Calculated properties

trigonal Ga2 N3 Y1 (P3m1, #156), neutral missing Y atom (V_Y), supercell of 24 atoms by DFT (PBE) => cell spin magnetic moment 1 μ_B, largest single-site spin moment (m_max) 0.182 μ_B
beta-silicon nitride by PBE+D3 => volume per atom 10.5 A^3/atom; vs observed: volume = 10.39 Å³/atom (150 K, diffraction)
BaAl2Si2 (Pnma) by WC (remark: doubtful: it includes the strain energy of another functional's geometry) => ΔE_f -0.38 eV per atom
trigonal Au2 Cu1 Sn3 (P3̄1m, #162) by PET-OMat-S (machine-learned potential) => second-order elastic constant C44 25.35 GPa, Poisson's ratio ν_H in the Hill approximation 0.366
wolframite-type magnesium tungsten oxide(010) slab, t_film = 17.3 Å by DFT (PBE) => E_surf 0.45 J/m2
Hf3CN2 (I4/mmm) by PET-OMAD-S (machine-learned potential) (remark: without LO-TO splitting) => maximum zone-center phonon frequency (no LO-TO splitting) 600 1/cm
rocksalt hafnium monocarbide(001) slab, t_film = 11.6 Å by DFT (r2SCAN) => density of states N(E) averaged over approximately E_F ± 0.2 eV 0.127 states/eV per atom
rhombohedral Al1 As1 In1 P1(112̄0) slab (R3m, #160), t_film = 10.2 Å by DFT (PBEsol) => IP 5.24 eV
Pb3CdSe2Te2 (R-3m), neutral Pb-on-Cd antisite, 32-atom cell, from the pure elements by DFT (PBEsol) => defect formation energy -0.06 eV
rhombohedral C2 Si1 Ti1(112̄0) slab (R3m, #160), t_film = 9.6 Å by MACE-MPA-0 (machine-learned potential) => E_surf 1.87 J/m2
PtPdGeSi (Pmc21), neutral Pt-on-Pd antisite, 32-atom cell by DFT (PBE) => density of states N(E) averaged over approximately E_F ± 0.4 eV 0.279 states/eV per atom
monoclinic Bi1 Se4 Ta1 (Cm, #8), 2D slab, 1L by PBE+D3(BJ) => ⟨d_NN⟩ 2.628 Å, geometric thickness (center to center of the outermost atoms) 3.471 Å, unit-cell edge length a 3.600 Å, lattice constant b 6.801 Å
rhombohedral In1 Li5 Tl1 (R3m, #160), Cd dopant on a Tl site (Cd_Tl), site fraction 1/4 by DFT (LDA) => density of states N(E) averaged over approximately E_F ± 0.4 eV 0.332 states/eV per atom
monoclinic Be2 Na2 O3 (P2₁/c, #14) by r²SCAN+D3(BJ) => volume per atom 8.8 A^3/atom
W2MoS4Se2, sheet by revTPSS (remark: doubtful) => IP 5.85 eV
Al4P2S3, (11-20) film, about 8 Å thick (on the ordered crystal's own axes), with O for the outermost S by DFT (PBE) => work function φ 4.79 eV
SnGe2O6 (C2/c), Sb substituting for Sn, 1 in 4 by DFT (r2SCAN) => unit-cell edge length a 10.02 Å, lattice constant b 9.118 Å, cell length c 5.615 Å, mean dopant–neighbour distance over the 6 closest atoms 2.113 Å, ΔV_atom/V_atom 1.059 %
cubic C3 Ge1 Si4 (P4̄3m, #215) by LAK (remark: doubtful) => density of states N(E) averaged over approximately E_F ± 0.4 eV 0.076 states/eV per atom
monoclinic Al1 Cu3 In2 O6(100) slab (C2/m, #12), t_film = 7.0 Å by PBE+U+D3(BJ) => CBM depth below vacuum 5.45 eV
monoclinic Li1 Sb1 Se2 (Cm, #8) by DFT (LDA) => shortest interatomic distance 2.535 Å
cubic ordered InP₀.₇₅Sb₀.₂₅ (P4̄3m, #215), neutral antisite Sb on the P sublattice (Sb_P), supercell of 32 atoms by PBE0 => computed maximum gap around the Fermi energy 1.528 eV, computed electronic gap between occupied and empty levels 1.528 eV
monoclinic Cd2 Hg3 Te6 Zn1 (Cm, #8) by MACE-MPA-0 (machine-learned potential) => arithmetic mean of the Voigt and Reuss shear moduli 13.66 GPa, E_Hill 36.25 GPa, Poisson's ratio ν_H in the Hill approximation 0.327, polycrystalline longitudinal elastic wave velocity v_l 2.871 km/s, S-wave velocity of the polycrystalline material 1.456 km/s, Debye temperature from elastic wave velocities 147.7 K
orthorhombic Li1 N1 O1 Si1(100) slab (Pca2₁, #29), t_film = 7.9 Å by DFT (PBEsol) => computed bandgap energy 3.47 eV
Si3GeO8 (C2), neutral Li interstitial, 24-atom cell by RPBE => computed maximum gap around the Fermi energy 3.088 eV, computed electronic gap between occupied and empty levels 0.378 eV
β-MoSi2 (P6222), (0001) surface, 8.8 Å film by DFT (PBEsol) => work function φ 4.27 eV; vs observed: MoSi2 (I4/mmm): work function = 4.5 eV
tetragonal zirconium oxide(100) slab, t_film = 7.2 Å by DFT (PBEsol) => ⟨d_NN⟩ 2.001 Å, film thickness measured between the outermost atomic centers 5.660 Å, shortest interatomic distance 1.983 Å
monoclinic ordered ZnS₀.₆Se₀.₄(100) slab (C2, #5), t_film = 4.3 Å by DFT (PBEsol) => CBM depth below vacuum 4.03 eV
rhombohedral C1 Hf2 N2 Zr2 (R3m, #160), neutral missing Hf atom (V_Hf) (6-fold site), supercell of 28 atoms by WC => density of states N(E) averaged over approximately E_F ± 0.4 eV 0.458 states/eV per atom
rhombohedral elemental silver (Ag) (R3̄m, #166), (101̄1) surface plane, t_film = 12.3 Å by EAM (force field) => E_surf 0.65 J/m2; vs observed: Ag (Fm-3m): mean surface energy = 1.14 J/m² (crystal-vapor)
monoclinic Ge1 Hf1 N8 Si4 (Pm, #6) by GFN1-xTB (tight binding) => harmonic mean of the directional hole effective masses 2.958 m_0, arithmetic mean of the Voigt and Reuss shear moduli 32.00 GPa, E_Hill 89.83 GPa, highest Gamma-point phonon wavenumber of the calculated cell 991.6 1/cm, Poisson's ratio ν_H in the Hill approximation 0.403, polycrystalline longitudinal elastic wave velocity v_l 6.569 km/s
orthorhombic Ir1 S1 Sb1(100) slab (Pmn2₁, #31), t_film = 7.7 Å by hybrid DFT (HSE06) (remark: doubtful: the step to a band edge, which was taken from another method's bands, may not hold here) => computed bandgap energy 0.29 eV
hexagonal tantalum mononitride (TaN) (P6̄2m, #189), (101̄0) surface plane, t_film = 7.4 Å by DFT (LDA) => density of states N(E) averaged over approximately E_F ± 0.2 eV 0.378 states/eV per atom